Calculated properties

We ran Stillinger-Weber (force field) on a 2D sheet of ordered MoSe1.5S0.5 and found that its wavenumber of the lowest-lying optical phonon at the Brillouin zone centre (negative if imaginary) is 124.0 cm-1.
We ran GLLB-SC on Ca2PI in R-3m (ε_[11-20] = +2.4%, uniaxial) and found that its calculated direct band gap is 3.665 eV.
When TaNb2W4Al in P4/mmm (+1.2% equibiaxial strain in (110)) is calculated with SCAN, the mean density of states in a window of roughly ±0.2 eV centred on E_F is 0.830 states/eV per atom.
When AlCu (C2/m) is measured, the formation enthalpy is -39.9 kJ/mol (η2). When η2-AlCu in C2/m is calculated with DFT (PBEsol) (remark: doubtful: it includes the strain energy of another functional's geometry), the ΔE_f is -0.23 eV atom⁻¹.
We ran r2SCAN+D4 on B2NP in Amm2 and found that its cell volume per atom is 12.6 A^3/atom.
When ordered In0.5Ga0.5Se in R3m (-0.8% equibiaxial strain in (0001)) is calculated with PBE+D3(BJ) (remark: without LO-TO splitting), the highest optical phonon frequency at Γ is 267 cm-1.
When MgCd2Zn3O6 in P3m1 is calculated with DFT (PBE), the cell volume per atom is 13.8 A^3/atom.
When HfSnO4 in R-3m (under an applied pressure of 5 GPa) is calculated with PET-MAD-S 1.6 (machine-learned potential), the cell volume per atom is 10.6 A^3/atom.
When InGaSSe in P-3m1 (+3.6% biaxial strain in the (0001) plane, other dimensions held) is calculated with PBE+D3(BJ), the wavenumber of the lowest-lying optical phonon at the Brillouin zone centre (negative if imaginary) is 16.92 cm-1.
We ran PET-OMat-S (machine-learned potential) on In2GaAs3 in I-4m2 (-2.4% equibiaxial strain in (001)) (remark: without LO-TO splitting) and found that its highest optical phonon frequency at Γ is 239 cm-1.
In experiments on unstrained SnSe2 (P-3m1), a = 3.808, c = 6.129 Å (powder X-ray diffraction). In experiments on unstrained SnSe2 (trigonal, P-3m1), the density is 6.01 g/cm³. When 1T-SnSe2 in P-3m1 (+1.2% biaxial strain in the (0001) plane) is calculated with PBE+D3(BJ), the a-axis length is 3.881 Å, the unit-cell parameter c is 5.913 Å, the volumetric mass density is 5.957 g/cm³, the average distance from each atom to its closest neighbor is 2.740 Å, the min. Sn–1NN distance is 2.740 Å and the maximum first-shell bond length around tin is 2.740 Å.
When Sn4SSeTe2 in P2/m is calculated with PET-OMat-S (machine-learned potential), the Hill shear modulus is 22.10 GPa, the Young's modulus (Voigt–Reuss–Hill average) is 57.18 GPa, the VRH Poisson's ratio is 0.294, the polycrystalline longitudinal elastic wave velocity v_l is 3.574 km/s, the polycrystalline transverse sound velocity is 1.931 km/s and the Debye temperature from elastic constants is 207.8 K.
When NaLi2Sc3N3Cl3 in Cm (-1.2% biaxial strain in the (010) plane) is calculated with DFT (PBEsol), the a-axis length is 5.688 Å, the b is 10.03 Å, the unit-cell parameter c is 6.347 Å, the volumetric mass density is 3.077 g/cm³, the average distance from each atom to its closest neighbor is 2.266 Å and the min. Li–1NN distance is 2.200 Å.
When Ge4SSe3 in Cm is calculated with DFT (PBE) (remark: doubtful: the k-points may have missed a band edge, or a crossing of bands), the hole effective mass m_h* harmonically averaged over directions is 2.583 m₀.
Experimentally, HfO2 (P21/c) has a volume of 11.53 Å³/atom (diffraction). We ran DFT (r2SCAN) on hafnium oxide in P3121 and found that its cell volume per atom is 24.3 A^3/atom.
We ran DFT (PBEsol) on In2GaAl3P6 in P-4m2 (-3% equibiaxial strain in (110)) and found that its cell volume per atom is 21.2 A^3/atom.
When a sheet of WMo2S4TeSe is calculated with DFT (PBEsol) (remark: doubtful), the ionization potential (IP) is 5.28 eV.
When CdMgSn2O6 in R3 is calculated with DFT (PBE), the cell volume per atom is 12.6 A^3/atom.
We ran DFT (PBE) on ZrTi3Mo4Si8 in C2 ([100] axis strained by -2.25%, remaining dimensions unchanged) and found that its mean density of states in a window of roughly ±0.4 eV centred on E_F is 0.591 states/eV per atom.
When a 2D sheet of tungsten sulfoselenide is calculated with DFT (PBEsol) (remark: doubtful), the ionization potential (IP) is 5.28 eV.
Measurements on GaAs (F-43m) find a formation enthalpy of -71 kJ/mol, or -0.368 eV/atom (298 K). We ran PBE+D3(BJ) on gallium arsenide in P63/mmc and found that its ΔE_f is -0.02 eV atom⁻¹.
We ran DFT (PBEsol) on GaAlAsSb in R3m and found that its a-axis length is 4.171 Å, its unit-cell parameter c is 20.48 Å, its volumetric mass density is 4.736 g/cm³, its average distance from each atom to its closest neighbor is 2.508 Å, its min. Al–1NN distance is 2.518 Å and its maximum first-shell bond length around aluminum is 2.669 Å.
When Sn2SiGe3 in P3m1 (+2% equibiaxial strain in (0001)) is calculated with DFT-LDA, the mean density of states in a window of roughly ±0.2 eV centred on E_F is 0.042 states/eV per atom, the E_strain is 8.787 meV per atom and the average of the two in-plane principal stresses (tension taken as positive) is 2.720 GPa.
When ordered Sn0.875Ge0.125 in P-43m (+1.5% equibiaxial strain in (110)) is calculated with GFN1-xTB (tight binding), the E_strain is 4.458 meV per atom and the average of the two in-plane principal stresses (tension taken as positive) is 1.355 GPa.
When Zr10AlGaPb6 in P-31m is calculated with DFT-LDA (remark: doubtful: it includes the strain energy of another functional's geometry), the ΔE_f is -0.49 eV atom⁻¹.
Experiment gives GaP (F-43m) a volume of 20.24 Å³/atom (diffraction). When GaP in P-6m2 is calculated with rev-vdW-DF2, the cell volume per atom is 23.3 A^3/atom.
We ran HSE06@PBE on ordered InSe0.5S0.5 in Cm (Cm chemical order, 39% hetero-pairs) and found that its calculated band gap is 1.13 eV.
When ordered In0.75Al0.25Sb in Pmm2 is calculated with DFT (PBEsol), the maximum first-shell bond length around indium is 2.819 Å.
In the lab, TiN (Fm-3m) shows a formation enthalpy of -1.744 eV/atom (NaCl type). When titanium nitride is calculated with DFT (PBEsol), the ΔE_f is -1.94 eV atom⁻¹.
When Ni4AgAuSn2 in P4/mmm (+1.5% biaxial strain in the (001) plane) is calculated with DFT (PBEsol), the calculated band gap is 0.00 eV.
When Zn2SnGeO6 in R3 (-0.75% equibiaxial strain in (10-10)) is calculated with DFT (PBEsol), the average electron effective mass is 0.21 m₀.
When cubic Sr2ZnMoO6 (under an applied pressure of 2 GPa) is calculated with DFT (PBEsol), the average distance from each atom to its closest neighbor is 2.089 Å.